Q: What does hybrid DFT (HSE06) give for GaTaN2 in P6_3/mmc, hexagonal?
A: The computed lowest direct bandgap is 1.48 eV and the density is 11.70 g/cm3.

Task: estimate the hybrid DFT (HSE06) result for chalcopyrite CdGeAs2.
Answer: computed lowest direct bandgap 0.44 eV
When it is measured, the band gap is 0.53 eV (chalcopyrite, 298 K).

Q: What does hybrid DFT (HSE06) give for Cd2InAsS2 in Cmc2_1, orthorhombic?
A: The computed lowest direct bandgap is 1.56 eV and the computed band gap with SOC is 1.51 eV.

Task: estimate the r2SCANh result for HgAsP in Pna21.
Answer: computed lowest direct bandgap 1.49 eV, computed band gap with SOC 1.46 eV, density 6.75 g/cm3 and energy relative to the most stable decomposition products 39 meV/atom

Q: What does hybrid DFT (HSE06) give for Cs2AgSbSe4 in P-1, triclinic?
A: The computed lowest direct bandgap is 1.78 eV and the computed band gap with SOC is 1.74 eV.

Task: estimate the hybrid DFT (HSE06) result for AlSi4C4N in Pmc2_1, orthorhombic.
Answer: computed lowest direct bandgap 3.80 eV

Q: What does DFT (r2SCAN) give for BeNiO2 in P4_2/mmc, tetragonal?
A: The computed lowest direct bandgap is 0.66 eV.

Task: estimate the hybrid DFT (HSE06) result for KAuS in I4/mmm, tetragonal.
Answer: computed lowest direct bandgap 2.84 eV and computed band gap with SOC 2.08 eV

Q: What does hybrid DFT (HSE06) give for Mg3As2 in Ia-3, cubic?
A: The computed lowest direct bandgap is 2.04 eV.
Experiment gives Mg3As2 (Ia-3) a band gap of 2.6 eV (cubic).

Task: estimate the hybrid DFT (HSE06) result for SiS2 in P4/nmm, tetragonal.
Answer: computed lowest direct bandgap 4.17 eV

Q: What does HSE06+D3 give for GaS in R3m, rhombohedral?
A: The computed lowest direct bandgap is 2.71 eV, the density is 4.06 g/cm3 and the energy relative to the most stable decomposition products is -86 meV/atom.
In experiments on GaS (P63/mmc), the smallest direct gap is 2.79 eV (powder, diffuse reflectance). In experiments on GaS (hexagonal (lamellar), P63/mmc), the density is 3.86 g/cm³.

Task: estimate the hybrid DFT (HSE06) result for Zn2AlTaN4 in I-4.
Answer: computed lowest direct bandgap 4.61 eV, density 6.81 g/cm3 and energy relative to the most stable decomposition products 5 meV/atom

Task: estimate the hybrid DFT (HSE06) result for PF3 in Cmc21.
Answer: computed lowest direct bandgap 6.91 eV

Task: estimate the hybrid DFT (HSE06) result for Li2YScC2 in P-4m2.
Answer: computed lowest direct bandgap 1.27 eV

Task: estimate the hybrid DFT (HSE06) result for Ni5Al6O14 in Cmmm, orthorhombic.
Answer: computed lowest direct bandgap 4.15 eV

Task: estimate the HSE06+D3 result for C10H17 in P-1, triclinic.
Answer: computed lowest direct bandgap 3.58 eV, density 1.09 g/cm3 and energy relative to the most stable decomposition products 77 meV/atom

Task: estimate the hybrid DFT (HSE06) result for YSc2N3 in P-3m1, trigonal.
Answer: computed lowest direct bandgap 1.76 eV, density 4.94 g/cm3 and energy relative to the most stable decomposition products 54 meV/atom

Q: What does r2SCANh give for chalcopyrite MgSiP2?
A: The computed lowest direct bandgap is 2.08 eV, the density is 2.29 g/cm3 and the energy relative to the most stable decomposition products is -78 meV/atom.
Measurements on it find a band gap of 2.03 eV (chalcopyrite) and a density of 2.29 g/cm³ (chalcopyrite, from lattice constants).

Task: estimate the r2SCAN+U result for Cs3Mg3TaW3O16 in R3c, rhombohedral.
Answer: computed lowest direct bandgap 4.68 eV

Q: What does r2SCANh give for BiCuSn3Te5 in P3m1, trigonal?
A: The computed lowest direct bandgap is 0.43 eV, the density is 6.74 g/cm3 and the energy relative to the most stable decomposition products is 26 meV/atom.

Q: What does hybrid DFT (HSE06) give for Cs3InSb2 in Pnma, orthorhombic?
A: The computed lowest direct bandgap is 1.42 eV.

Task: estimate the hybrid DFT (HSE06) result for CdZnSb2 in P2_1/c, monoclinic.
Answer: computed lowest direct bandgap 0.58 eV

Task: estimate the hybrid DFT (HSE06) result for RbB2AsO6 in Pna2_1, orthorhombic.
Answer: computed lowest direct bandgap 6.60 eV and computed band gap with SOC 6.47 eV

Task: estimate the hybrid DFT (HSE06) result for NF3 in P2_13, cubic.
Answer: computed lowest direct bandgap 9.34 eV

Q: What does hybrid DFT (HSE06) give for luzonite-type InGa3P4 in P-43m, cubic?
A: The computed lowest direct bandgap is 2.05 eV.

Q: What does hybrid DFT (HSE06) give for Cs2Tl2NiSn2Te9 in Fmmm, orthorhombic?
A: The computed lowest direct bandgap is 0.91 eV and the computed band gap with SOC is 0.51 eV.

Q: What does r2SCANh give for Be3P2 in Ibam, orthorhombic?
A: The computed lowest direct bandgap is 1.75 eV, the density is 2.19 g/cm3 and the energy relative to the most stable decomposition products is 19 meV/atom.
As measured, Be3P2 (cubic, anti-Mn2O3 type, Ia-3) has a density of 2.25 g/cm³ (298 K).

Q: What does hybrid DFT (HSE06) give for Pb3Cd2O8 in P4_332, cubic?
A: The computed lowest direct bandgap is 1.60 eV.

Task: estimate the DFT (PBEsol) result for CaThTa2O8 in C2, monoclinic.
Answer: computed lowest direct bandgap 4.25 eV

Task: estimate the hybrid DFT (HSE06) result for Tl2SrF4 in I4/mmm, tetragonal.
Answer: computed lowest direct bandgap 4.77 eV

Q: What does hybrid DFT (HSE06) give for Zr3SnO8 in P-43m, cubic?
A: The computed lowest direct bandgap is 5.83 eV and the computed band gap with SOC is 5.77 eV.

Task: estimate the hybrid DFT (HSE06) result for Cu2GeO3 in C2221.
Answer: computed lowest direct bandgap 2.62 eV, density 3.42 g/cm3 and energy relative to the most stable decomposition products 83 meV/atom